Computed values

Task: estimate the r2SCAN result for TaNbCSi (No. 160).
Answer: volume 14.1 Å³/atom

Q: What does EAM (force field) give for Al8TaTi3 (No. 44) (-1% (010) biaxial strain) (remark: doubtful: it relaxed to a cell whose proportions differ from the given one's by over 8%)?
A: The volume is 17.0 Å³/atom.

Q: What does PBEsol give for MnNbB4 (No. 47) (under uniaxial strain of +1.5% in the [010] direction)?
A: The volume is 8.4 Å³/atom.

Task: estimate the rev-vdW-DF2 result for MoWS3Se (No. 156).
Answer: volume 18.5 Å³/atom

Q: What does SevenNet-0 (machine-learned potential) give for GaScCu2O4 (No. 164)?
A: The volume is 12.2 Å³/atom.

Q: What does PBEsol give for InGaO3 (C2/m) (at 8 GPa)?
A: The volume is 11.0 Å³/atom.
Experiment gives InGaO3 (P63/mmc) at ambient pressure a volume of 11.42 Å³/atom (diffraction).

Task: estimate the SCAN result for YAlO3 (R32) (-1% uniaxial strain along [0001]).
Answer: volume 11.3 Å³/atom
When unstrained YAlO3 (P63/mmc) is measured, the volume is 12.34 Å³/atom (diffraction).

Task: estimate the SevenNet-l3i5 (machine-learned potential) result for CdMg3O4 (No. 8) (under an applied pressure of 4 GPa).
Answer: volume 12.3 Å³/atom

Task: estimate the PBEsol result for SbNbO4 (No. 14) (P-1 starting geometry).
Answer: volume 13.6 Å³/atom
Experimentally, SbNbO4 (Pna21) has a volume of 13.47 Å³/atom (diffraction).

Task: estimate the revPBE result for ScAlN2 (No. 12).
Answer: volume 10.3 Å³/atom

Task: estimate the PET-MAD-S 1.6+D3(BJ) (machine-learned potential) result for NaAgIn2S4 (C2/m) (at 2 GPa).
Answer: volume 19.7 Å³/atom

Q: What does PBE+D3(BJ) give for Mo2Nb2S7Se (No. 156)?
A: The volume is 18.2 Å³/atom.

Q: What does GFN1-xTB (tight binding) give for zinc-blende SiGe (under an applied pressure of 4 GPa)?
A: The volume is 22.1 Å³/atom.

Task: estimate the PBEsol result for Cu2NiCo (No. 47).
Answer: volume 10.9 Å³/atom

Q: What does PET-MAD-S 1.6 (machine-learned potential) give for ZnMgSe2 (No. 115)?
A: The volume is 24.5 Å³/atom.

Task: estimate the PBEsol result for rutile HfO2.
Answer: volume 12.3 Å³/atom
As measured, HfO2 (P21/c) has a volume of 11.53 Å³/atom (diffraction).

Task: estimate the PBE result for Na2O (No. 62).
Answer: volume 13.7 Å³/atom
In the lab, Na2O (Fm-3m) shows a volume of 14.25 Å³/atom (diffraction).

Task: estimate the PET-MAD-S 1.6 (machine-learned potential) result for Cd5S4Se (Imm2) (-2.4% uniaxial strain along [001]).
Answer: volume 25.9 Å³/atom

Q: What does MACE-MPA-0 (machine-learned potential) give for GeSn2N4 (No. 11) (under uniaxial strain of +2% in the [001] direction)?
A: The volume is 15.6 Å³/atom.

Q: What does MACE-MPA-0 (machine-learned potential) give for MnCoAs (Pmm2)?
A: The volume is 13.1 Å³/atom.

Task: estimate the PET-OMat-S (machine-learned potential) result for Bi2O2Te (No. 139).
Answer: volume 20.8 Å³/atom

Q: What does r2SCAN+rVV10 give for Sn3GeO4 (No. 8)?
A: The volume is 16.8 Å³/atom.

Q: What does PBEsol give for Mo2HfCN2 (No. 164)?
A: The volume is 10.5 Å³/atom.

Task: estimate the PET-OMat-S (machine-learned potential) result for Y2GeSnO7 (Cm) (-1.5% biaxial strain in the (010) plane).
Answer: volume 15.1 Å³/atom